Within r²SCAN, ZrNb$_4$N$_6$ (P6$_3$22, No. 182) (without spin polarization) is found to have an energy of formation of -1.45 eV per atom.
Within HSE06, TlNdTe$_2$ (R$\bar{3}$m, No. 166) (remark: 4f levels left out) is found to have a calculated band gap of 0.93 eV.
Ti$_3$N (Cmmm, No. 65) was studied in r²SCAN, where its net moment equals 0.00 μB per atom.
SrBeO$_2$ (I$\bar{4}$2d, No. 122) was studied in r²SCAN, where its volume equals 11.2 Å³ per atom.
Within r²SCAN, CoPd$_3$Ge$_4$ (Pm, No. 6) is found to have a largest atomic moment of 0.88 μB, a magnetisation of 0.00 T, a size of the spin polarisation at Fermi level of 0.00 % and a lead of parallel spins over the best other order of -22.1 meV per magnetic atom.
NbO$_2$I (Pnma, No. 62) was studied in r2SCAN+D4, where its net moment equals 0.00 μB per atom.
Sr$_5$Ni$_2$Pd$_{11}$ (R$\bar{3}$m, No. 166) (u: 5.1, double counting: fixed, bands: r2scan, kelvin: 600) was studied in r2SCAN+DMFT at 600 K with U = 5.1 eV and a fixed double counting, paramagnetic, where its paramagnet's gap by DMFT equals 0.0 eV, its paramagnet's largest lasting local moment along one axis by DMFT equals 0.57 μB and its largest instantaneous local moment along one axis by DMFT equals 1.01 μB.
Within r2SCAN, at 300 K with vibrations, monoclinic bismuth sesquioxide is found to have a volume at 300 K with vibrations by r2SCAN of 16.84 Å³ per atom. Measurements on Bi2O3 (P21/c) find a volume of 16.51 Å³/atom (diffraction).
Within r2SCANh, BaTiS3 (P63cm) is found to have a calculated band gap of 0.93 eV. As measured, it has a band gap of 0.35 eV (quasi-1D hexagonal, polarised infrared transmission).
Sc3AlCrN5 (P3m1) was studied in r²SCAN, where its density equals 4.41 g/cm³, its energy above competing phases equals 40 meV/atom, its cohesive energy equals 6.08 eV/atom and its states at Fermi level equals 0.05 per eV per atom.
Within the RPA on formation and cohesion (on r2SCAN's orbitals), Ba$_2$ZnAs$_2$ (Ibam, No. 72) (remark: from grey As) is found to have a formation energy by the RPA of -1.13 eV per atom.
ThCr2Si2-type LaNi$_2$As$_2$ was studied in r²SCAN, where its bulk modulus equals 92 GPa.